{"compound": "Rb4Th2P6Se18", "space_group": "No. 2", "method": "r2SCAN+rVV10", "net magnetic moment [μB/atom]": 0.00}
{"compound": "wulfenite (PbMoO4)", "space_group": "I41/a", "system": "temperature: 900, bands: hse06, carriers: electrons, doping: 19", "method": "r2SCAN's bands fitted to HSE06's (with spin-orbit coupling)", "band gap of the bands used, in HSE06 with spin-orbit coupling [eV]": 3.58}
{"compound": "InCaO2", "space_group": "No. 166", "method": "r²SCAN", "density [g/cm³]": 5.44, "energy above competing phases [meV/atom]": 351, "cohesive energy [eV/atom]": 4.57, "states at Fermi level [per eV per atom]": 0.26}
{"compound": "MgK2SiO4", "space_group": "No. 29", "system": "temperature: 300", "method": "Boltzmann equation in r2SCAN+rVV10", "mean width of the phonons, as a share of their frequency, at 300 K by the Boltzmann equation in r2SCAN [%]": 9.60}
{"compound": "Ca2SnTeO7", "space_group": "Imma", "method": "HSE", "net magnetic moment [μB/atom]": 0.00}
{"compound": "WAlO4", "space_group": "No. 12", "system": "(3 1 -1)-oriented surface", "method": "r2SCAN+U", "surface energy [J/m2]": 1.54}
{"compound": "Ru2TiSc", "space_group": "No. 123", "system": "(1 1 4)-oriented surface", "method": "GGA-PBEsol", "surface energy [J/m2]": 2.65}
{"compound": "BaSe3", "space_group": "No. 113", "method": "r2SCAN+rVV10", "lattice thermal conductivity along a at 300 K by the Boltzmann equation in r2SCAN [W/(m K)]": 1.35, "lattice thermal conductivity along b at 300 K by the Boltzmann equation in r2SCAN [W/(m K)]": 1.35, "lattice thermal conductivity along c at 300 K by the Boltzmann equation in r2SCAN [W/(m K)]": 1.28, "free path beyond which half of the heat is carried at 300 K by the Boltzmann equation in r2SCAN [nm]": 15.5, "mean lattice thermal conductivity with one isotope of each element at 300 K by the Boltzmann equation in r2SCAN [W/(m K)]": 1.34, "share of the heat-carrying phonons' scattering that is by four-phonon collisions at 300 K by the Boltzmann equation in r2SCAN [%]": 6.6, "measured": "thermal conductivity = 1.07 W/(m K) (polycrystal, 295 K, total thermal conductivity of a semiconductor)"}